Calculated properties

compound	space group	system	measured	theory	remark	result
ordered Ge₀.₇₅Si₀.₂₅	P3m1, no. 156	-	-	Tersoff (force field)	-	volume per atom 21.9 A^3/atom
Cs₂Te₃	Cmc2₁, no. 36	-	-	MACE-MPA-0+D3(BJ) (machine-learned potential)	doubtful: it relaxed to a cell whose proportions differ from the given one's by over 8%	ΔEf -0.75 eV atom⁻¹
SnSi₄C	P3m1, no. 156	-0.8% biaxial strain parallel to (0001)	-	PBEsol	-	average DOS within approximately ±0.2 eV of the Fermi level 0.271 states/eV per atom; strain energy 0.762 meV atom⁻¹; mean biaxial stress (tension positive) -0.707 GPa
Sc2PbS4	Pnma	-1.2% biaxial strain in the (001) plane	-	PBEsol	-	calculated band gap 1.53 eV
IrNiGe2	Pmn21	+3% biaxial strain in the (001) plane	-	SCAN	-	average DOS within approximately ±0.2 eV of the Fermi level 0.242 states/eV per atom
ordered Ga₀.₅Al₀.₅N	P3m1, no. 156	-	Ga0.5Al0.5N (alloy, P63mc): electronic permittivity 4.4 (film, in the basal plane, infrared ellipsometry)	LDA	-	average ε∞ 5.187; orientationally averaged refractive index in the long-wavelength limit 2.277; birefringence (ne − no) 0.037
Sr₂TiSnO₆	P4mm, no. 99	under biaxial strain of +2.25% in the (001) plane, other dimensions fixed	-	LDA	doubtful	directionally averaged hole effective mass (harmonic mean) 1.115 mₑ
ordered Ba₀.₅Ca₀.₅TiO₃	Fm-3m, no. 225	+1.5% biaxial strain parallel to (111)	-	PBEsol	-	volume per atom 12.3 A^3/atom
CuPt-ordered GaAlAs2	R3m	-1.5% uniaxial strain along [1-100]	-	HSE06@PBE	-	calculated band gap 1.31 eV
ordered W₀.₅Mo₀.₅S₁.₇₅Se₀.₂₅	Pm, no. 6	-0.8% biaxial strain parallel to (001)	-	PET-OMAD-S+D3(BJ) (machine-learned potential)	-	strain energy 2.039 meV atom⁻¹; mean biaxial stress (tension positive) -2.479 GPa
Ti₂PdZn	P4/mmm, no. 123	-1% biaxial strain parallel to (001)	-	PBEsol	-	relative change in the (001) interplanar spacing 1.568 %
zinc-blende SiC	-	-	-	PBE+D3(BJ)	-	relative energy vs. the P3m1 polymorph -1.26 meV atom⁻¹